{"compound": "Ir2 Sb1 Sc1", "space_group": "I4/mmm", "system": "along: 0 0 1", "method": "DFT (r2SCAN)", "σ_ideal (tension ∥ c) [GPa]": 26.1, "strain at ultimate tensile strength (UTS) [%]": 24}
{"compound": "Fe6 Na3 O10", "space_group": "P1", "method": "r2SCAN+U", "calculated density [g/cm^3]": 4.57, "formation energy with respect to competing phases [meV per atom]": 51}
{"compound": "As1 Cl6 Cs2 In1", "space_group": "Fm-3m", "method": "r2SCAN+rVV10", "E_f [eV per atom]": -1.5}
{"compound": "Ba1 Ge1 O2 Te1", "space_group": "Pma2", "method": "r2SCAN+rVV10", "volume [Å3/atom]": 24}
{"compound": "α-magnesium antimonide", "method": "DFT (r2SCAN)", "K_0 [GPa]": 46, "measured": "bulk modulus 38 GPa (trigonal CaAl2Si2-type, 300 K, equation of state fit to powder XRD)"}
{"compound": "Cl9 Mo2 Rb3", "space_group": "R3m", "method": "r2SCAN+U+rVV10", "E_f [eV per atom]": -1.8}
{"compound": "Tl2HgO2", "space_group": "Pnnm", "method": "hybrid DFT (HSE06)", "calculated energy band gap [eV]": 1.3}
{"compound": "(C4H8S2)(Br2)", "space_group": "C2/m", "method": "DFT (r2SCAN)", "electronic part of the relative permittivity at the r²SCAN level": 4.21}
{"compound": "rubidium tin iodide (RbSnI3)", "space_group": "Cmcm", "method": "DFT (r2SCAN)", "volume [Å3/atom]": 43, "measured": "RbSnI3 (Pnma): volume 41.84 Å³/atom (diffraction)"}
{"compound": "LuAlO3", "space_group": "R-3", "method": "hybrid DFT (HSE06)", "E_f [eV per atom]": -3.4}
{"compound": "Ba3 O9 Ra1 Ta2", "space_group": "P321", "method": "DFT (PBEsol)", "E_f [eV per atom]": -3.0}
{"compound": "Lu1 O4 Sc1 Sr1", "space_group": "Cmcm", "method": "DFT (r2SCAN)", "calculated density [g/cm^3]": 6.41, "cohesive energy per atom [eV per atom]": 6.64}
{"compound": "chlorine pentafluoride (ClF5)", "space_group": "I4", "method": "diffusion Monte Carlo on cohesion (with LDA's fixed nodes)", "DMC atomization energy per atom [eV per atom]": 1.31}
{"compound": "Hf2 N3 V1", "space_group": "P-3m1", "method": "DFT (r2SCAN)", "volume [Å3/atom]": 11}
{"compound": "CrNbO4", "space_group": "I41md", "method": "DFT (r2SCAN)", "volume [Å3/atom]": 11}
{"compound": "barium thorate (BaThO3)", "space_group": "R-3c", "method": "DFT (r2SCAN)", "calculated energy band gap [eV]": 4.4}
{"compound": "LaBiOSe2", "space_group": "P4/nmm", "method": "G0W0 from r2SCAN (with r2SCAN's spin-orbit coupling added)", "calculated spin-orbit-corrected G0W0 minimum direct gap [eV]": 0.63, "calculated ΔE_g (direct minus fundamental, SOC-corrected G0W0) [eV]": 0.00}
{"compound": "CsCl-type CaTl", "space_group": "Pm-3m", "method": "DFT (PBE)", "total magnetic moment per atom [μB/atom]": 0.0}
{"compound": "O8 Pt5 Rh1", "space_group": "P-4m2", "method": "DFT (PBEsol)", "remark": "the magnetic order is undecided", "maximum on-site magnetic moment [Bohr magnetons]": 0.19, "spontaneous magnetization [T]": 0.03, "absolute DOS spin polarization at E_F [%]": 1, "lowest energy among non-FM spin configurations, referenced to FM [meV per magnetic atom]": 0.0}
{"compound": "HgCdAsBr", "space_group": "Pmma", "method": "r2SCAN+D4", "calculated density [g/cm^3]": 6.28, "formation energy with respect to competing phases [meV per atom]": 11}
{"compound": "Fe1 Li1 Pd2", "space_group": "P4/mmm", "method": "DFT (r2SCAN)", "E_f [eV per atom]": -0.3}
{"compound": "H4 Mg1 Na2", "space_group": "Cmce", "method": "DFT (r2SCAN)", "volume [Å3/atom]": 12}
{"compound": "chromium(II) iodide (CrI2)", "space_group": "P63/mcm", "method": "r2SCAN+rVV10", "maximum on-site magnetic moment [Bohr magnetons]": 3.92, "spontaneous magnetization [T]": 0.50, "absolute DOS spin polarization at E_F [%]": 100, "lowest energy among non-FM spin configurations, referenced to FM [meV per magnetic atom]": 78, "measured": "CrI2 (Cmc21): ordered moment 2.95 μB (for Cr, 8 K, time-of-flight neutron powder diffraction)"}
{"compound": "Cr1 Mg1 O6 V2", "space_group": "R3", "method": "DFT (r2SCAN)", "calculated density [g/cm^3]": 4.65, "formation energy with respect to competing phases [meV per atom]": 48, "cohesive energy per atom [eV per atom]": 5.81, "density of states at the Fermi level [per eV per atom]": 0.60}